Calculated properties

PBEsol run on monoclinic Co4Ge4TiV3 (space group Pm) finished: density of states within about 0.4 eV of the Fermi energy = 0.865 states/eV per atom
BEEF-vdW run on Pb3Sn2S3Te2 (space group R3m) finished: theoretical lowest direct band-gap energy E_dir = 0.264 eV
HSE06 run on rhombohedral AuCs3PRb2Sb (space group R3m) finished: atomic volume = 40 Å^3/atom
PBEsol run on Lu2IrCo (space group P4/mmm), at 10 GPa finished: average vF = 4.214 10⁵ m/s, spin polarisation in the vicinity of the Fermi level = 24.36 %, maximum local spin moment = 0.361 Bohr magnetons
PBEsol run on cubic strontium (space group Im-3m) finished: elastic modulus C44 = 15.25 GPa, VRH Poisson's ratio = 0.261 [experiment: Sr (fcc, Fm-3m): Poisson's ratio = 0.28 (polycrystal, derived from measured elastic moduli)]
rVV10 run on triclinic C20H24N4O10 (space group P-1) (remark: doubtful: the cell isn't fully relaxed) finished: CBM effective mass = 4.67 mₑ
r2SCAN run on hexagonal Be2Hf (space group P6/mmm), under uniaxial strain of +2.25% in the [11-20] direction (remark: without LO-TO splitting) finished: highest Γ-point phonon frequency = 629 cm-1
r2SCAN run on hexagonal AgAl2CsO4 (space group P-6m2) finished: crystallographic density Dx = 5.685 g/cm3, ⟨dNN⟩ = 2.075 Å, a = 3.030 Å, c = 13.18 Å, mean bond length between the Cs site and its 2 nearest neighbours = 2.629 Å
PBEsol run on orthorhombic AlIn3N5Y (space group Imm2) finished: minimum optical phonon frequency ω_min at the Γ point (imaginary modes negative) = 70.68 cm-1
PBEsol+SOC run on tetragonal AuV (space group P4/mmm), under uniaxial strain of +3% in the [001] direction finished: density of states within about 0.2 eV of the Fermi energy = 1.174 states/eV per atom, average vF = 3.426 10⁵ m/s
PBEsol+D3 run on C3H20N4O10 (space group Fmm2) finished: harmonic average of the effective mass of holes over crystal directions = 5.023 mₑ
r2SCAN run on SrAuGe3 (space group I4mm) finished: minimum optical phonon frequency ω_min at the Γ point (imaginary modes negative) = 72.81 cm-1
r2SCAN run on CuAl2-type iron digermanide, under +1.5% shear between [110] and [001] finished: density of states within about 0.2 eV of the Fermi energy = 0.401 states/eV per atom, spin polarisation in the vicinity of the Fermi level = -8.40 %, maximum local spin moment = 1.962 Bohr magnetons [experiment: unstrained FeGe2 (I4/mcm): ordered moment = 1 μB (for Fe, 4.2 K, approximate)]
optB86b-vdW run on orthorhombic GePZr3 (space group Cmcm) finished: theoretical Eg = 0.0 eV
PET-OMAD-S+D3(BJ) (machine-learned potential) run on tetragonal Cd2InNaSe4 (space group I-42m), constrained to the AgCd2InSe4 lattice finished: elastic modulus C11 = 59.88 GPa, elastic modulus C12 = 54.70 GPa, elastic modulus C13 = 52.11 GPa, elastic modulus C33 = 61.56 GPa, elastic modulus C44 = -31.23 GPa
MACE-MPA-0 (machine-learned potential) run on tetragonal Al4CoRh2 (space group P4/mmm) (remark: without LO-TO splitting) finished: highest Γ-point phonon frequency = 353 cm-1
HSE06 run on rhombohedral Cu3K2RbSb2 (space group R-3m) finished: elastic modulus C33 = 36.36 GPa, elastic modulus C44 = 14.51 GPa, VRH Poisson's ratio = 0.277, isotropic aggregate VP = 2.857 km s⁻¹, transverse sound velocity vt of the polycrystalline aggregate = 1.586 km s⁻¹, θD from elastic constants = 169.4 K
r²SCAN+rVV10 run on BaLuCuFeO5 (space group P4mm), +1.5% uniaxial strain along [110] (remark: not the ground state) finished: density of states within about 0.2 eV of the Fermi energy = 0.114 states/eV per atom, spin polarisation in the vicinity of the Fermi level = 33.16 %, maximum local spin moment = 3.986 Bohr magnetons
PBEsol run on nickelous oxide, 2D form, constrained to the SnO lattice (remark: doubtful) finished: net spin moment = 0.3 Bohr magnetons per atom
PET-OMAD-S (machine-learned potential) run on rhombohedral BiHInRb (space group R3m) finished: atomic volume = 31 Å^3/atom
PBEsol run on Li3NbS2Se2 (space group Cmm2) finished: CBM effective mass = 1.70 mₑ
HSE06 run on orthorhombic Ca2O4Pt (space group Cmmm), under 3 GPa finished: theoretical Eg = 3.1 eV
SevenNet-0 (machine-learned potential) run on rhombohedral Al4Ni2PtTi (space group R3m) finished: minimum optical phonon frequency ω_min at the Γ point (imaginary modes negative) = 39.57 cm-1
HSE06 run on orthorhombic Ca2CdO3 (space group Immm), constrained to the Ca2MgO3 lattice finished: θD from elastic constants = 571.4 K
r²SCAN+D3(BJ) run on triclinic C9H8BrNO2 (space group P-1), under 4 GPa (remark: doubtful: the cell isn't fully relaxed) finished: harmonic average of the effective mass of holes over crystal directions = 0.913 mₑ
r2SCAN run on tetragonal CoNiRh4Zn6 (space group I4/mmm) finished: net spin moment = 0.1 Bohr magnetons per atom
B3LYP run on rhombohedral FeK2O6Se2 (space group R-3m) finished: net spin moment = 0.4 Bohr magnetons per atom
PBEsol run on VW2AlC2 (space group P63/mmc) finished: atomic volume = 12 Å^3/atom
r²SCAN+D3(BJ)-ATM+SOC run on triclinic C14H4I6N4 (space group P-1) finished: atomic volume = 19 Å^3/atom
PBEsol run on tetragonal Ni3Ta2 (space group P4/nmm), +1% biaxial strain parallel to (001), zero out-of-plane strain finished: density of states within about 0.2 eV of the Fermi energy = 0.499 states/eV per atom, energy relative to the unstrained structure = 4.041 meV atom⁻¹, mean biaxial stress (tension positive) = 4.955 GPa
PBEsol+D3(BJ) run on C24H12B2N4S4 (space group P-1), at 2 GPa finished: atomic volume = 10 Å^3/atom [experiment: C24H12B2N4S4 (P-1) at ambient pressure: volume = 12.65 Å³/atom (173 K, diffraction)]
r²SCAN-L run on VFeCo6 (space group P-6m2) (remark: doubtful) finished: net spin moment = 1.1 Bohr magnetons per atom